DFT results

Pd9NiSb2 (P4/mmm) by mBEEF => DOS near E_F (about ±0.4 eV) 0.722 states/eV per atom, near-E_F spin polarization -38.54 %, maximum local spin moment 1.145 μB
epsilon1-copper germanide (Pmmn) by vdW-DF => DOS near E_F (about ±0.4 eV) 0.262 states/eV per atom
MnSnSe4 (P2/m), +−+− spin arrangement by DFT (LDA) => DOS near E_F (about ±0.4 eV) 0.532 states/eV per atom, maximum local spin moment 2.428 μB
CoCu4Al7 (Cmm2) by rSCAN => DOS near E_F (about ±0.4 eV) 0.371 states/eV per atom
Ag10AlCd (C2/m), ε_biax = -2.25% in the (010) plane by DFT-r2SCAN => DOS near E_F (about ±0.4 eV) 0.264 states/eV per atom, avg. in-plane stress (+ = tension) -3.239 GPa
VMnPt4Al2 (P4mm), [100]–[001] shear strain: +1.5% by DFT-PBEsol => DOS near E_F (about ±0.4 eV) 0.685 states/eV per atom, maximum local spin moment 3.598 μB, strain energy per atom 0.900 meV per atom, shear stress component 1.359 GPa
TaCr6Ge6 (P6/mmm) by SCAN => DOS near E_F (about ±0.4 eV) 0.798 states/eV per atom
Ba6Zn2CdIn3 (Immm) by DFT-r2SCAN => DOS near E_F (about ±0.4 eV) 0.741 states/eV per atom
W5Se8Te2 (P3m1) by DFT-r2SCAN => DOS near E_F (about ±0.4 eV) 0.416 states/eV per atom
SrCr2O5 (P21/m), on the lattice of SrV2O5 by DFT-PBEsol => DOS near E_F (about ±0.4 eV) 0.424 states/eV per atom, near-E_F spin polarization 16.26 %, Voigt–Reuss–Hill shear modulus 38.35 GPa, aggregate Young's modulus Y (VRH) 96.56 GPa, maximum local spin moment 1.649 μB, ν (Hill average) 0.259
B3Al5As3Bi5 (R3m) by DFT-HSE06 => DOS near E_F (about ±0.4 eV) 0.061 states/eV per atom
VAu4 (C2/m), ε_biax = -2.4% in the (001) plane by DFT-HSE06 => DOS near E_F (about ±0.4 eV) 0.227 states/eV per atom, maximum local spin moment 2.547 μB, strain energy per atom 10.12 meV per atom, avg. in-plane stress (+ = tension) -4.116 GPa [measured: unstrained VAu4 (I4/m): ordered moment 1 μB (for V, pulsed-field magnetization)]
Ni12AlP3 (P4/mmm), ε_biax = +1.6% in the (100) plane by DFT-HSE06 => DOS near E_F (about ±0.4 eV) 0.414 states/eV per atom, strain energy per atom 4.715 meV per atom, avg. in-plane stress (+ = tension) 4.260 GPa
Fe2PtNi9 (P4/mmm) by DFT (LDA) => DOS near E_F (about ±0.4 eV) 1.105 states/eV per atom, near-E_F spin polarization -42.90 %, maximum local spin moment 2.670 μB
TiNbCo2Cu (Ama2) by DFT-PBEsol => DOS near E_F (about ±0.4 eV) 0.864 states/eV per atom, Voigt–Reuss–Hill shear modulus 65.03 GPa, aggregate Young's modulus Y (VRH) 175.3 GPa, highest phonon frequency at q = 0 for the cell used in the calculation 308.1 1/cm, E − E(Pmc21 ordering) -2.662 meV per atom, ν (Hill average) 0.348
La2CoGa8 (P4/mmm), +1% uniaxial strain along [100] by DFT-PBEsol => DOS near E_F (about ±0.4 eV) 0.410 states/eV per atom, strain energy per atom 0.919 meV per atom, uniaxial stress (+ tensile, − compressive) 1.389 GPa
TiNiAl4 (I212121) by r2SCAN+rVV10 => DOS near E_F (about ±0.4 eV) 0.484 states/eV per atom
Pd12AuSn3 (P4/mmm) by WC => DOS near E_F (about ±0.4 eV) 0.752 states/eV per atom
Lu6O3N2 (C2/m) by DFT-HSE06 => DOS near E_F (about ±0.4 eV) 0.285 states/eV per atom
NbMoO5 (Pmma), in the unit cell of IrMoO5 by rMS-RPBEl => DOS near E_F (about ±0.4 eV) 0.265 states/eV per atom
TaW4MoN6 (P-6m2) by DFT-PBEsol => DOS near E_F (about ±0.4 eV) 0.472 states/eV per atom
In5GaP2As4 (P4mm) by vdW-DF-cx => DOS near E_F (about ±0.4 eV) 0.489 states/eV per atom
Mo10B4AsP (I422), -2% [100] uniaxial strain by DFT-r2SCAN => DOS near E_F (about ±0.4 eV) 0.618 states/eV per atom, strain energy per atom 5.298 meV per atom, uniaxial stress (+ tensile, − compressive) -6.866 GPa
Mg3WPt12 (P4/mmm) by TM => DOS near E_F (about ±0.4 eV) 0.671 states/eV per atom
V3As2 (P4/m) by BEEF-vdW => DOS near E_F (about ±0.4 eV) 0.823 states/eV per atom, near-E_F spin polarization 10.06 %, maximum local spin moment 1.334 μB
Mo4ZrS10 (P-3m1) by rev-vdW-DF2 => DOS near E_F (about ±0.4 eV) 0.476 states/eV per atom
Ti8AsP3Sb4 (I4/mmm) by DFT-PBEsol => DOS near E_F (about ±0.4 eV) 0.620 states/eV per atom
Zr3Bi2Sn (Cmcm) by DFT (LDA) => DOS near E_F (about ±0.4 eV) 0.856 states/eV per atom
LaNi7O12 (Im-3), at 9 GPa by DFT-r2SCAN (remark: doubtful) => DOS near E_F (about ±0.4 eV) 0.279 states/eV per atom, near-E_F spin polarization 4.54 %
V11Cu (Immm) by DFT-PBEsol (remark: doubtful: the average over energy may be far from the value at the Fermi level itself, and can even change the other way) => DOS near E_F (about ±0.4 eV) 1.249 states/eV per atom
C14H14N4Se6 (P-1) by PBEsol+D3(BJ) => DOS near E_F (about ±0.4 eV) 0.135 states/eV per atom
HfNb5AlN7 (I4mm) by DFT-r2SCAN => DOS near E_F (about ±0.4 eV) 0.336 states/eV per atom